Simulation summary

W2MoS4Se2 (space group P-6m2), V substituting for Mo, 1 in 4 by r2SCAN+rVV10 → substitution energy 0.13 eV
Al2Au4Sr3 (space group C2/m), Ag-for-Au substitution (3-fold site), substitution level 1/12 by DFT-HSE06 → substitution energy 0.98 eV
Ag2BrCl3 (space group Pm) by rev-vdW-DF2 → density of states within about 0.4 eV of the Fermi level 0.637 states/eV per atom
TlKO2 (space group R-3m), Cd-for-Tl substitution, substitution level 1/13 by DFT (LDA) → net spin moment of the cell 1 μB, largest spin moment on one atom 0.128 μB
delafossite silver indium oxide by DFT-HSE06 → theoretical band gap 1.63 eV [expt.: optical gap = 2.1 eV (from a Tauc plot, at an unstated temperature, by diffuse reflectance, on a powder)]
Co6TaSi6 (space group P6/mmm), (10-11) surface plane, 3.6 Å thick layer by DFT-r2SCAN → density of states within about 0.2 eV of the Fermi level 1.003 states/eV per atom
Pb3S2Se (space group Immm), (100) surface, 10.5 Å film by optPBE-vdW (remark: doubtful: it includes the strain energy of another functional's geometry) → surface energy 0.59 J/m2
BiPd2Ca2 (space group C2/c), (010) surface plane, 5.6 Å thick layer by DFT-HSE06 (remark: doubtful: it includes the strain energy of another functional's geometry) → surface energy 0.74 J/m2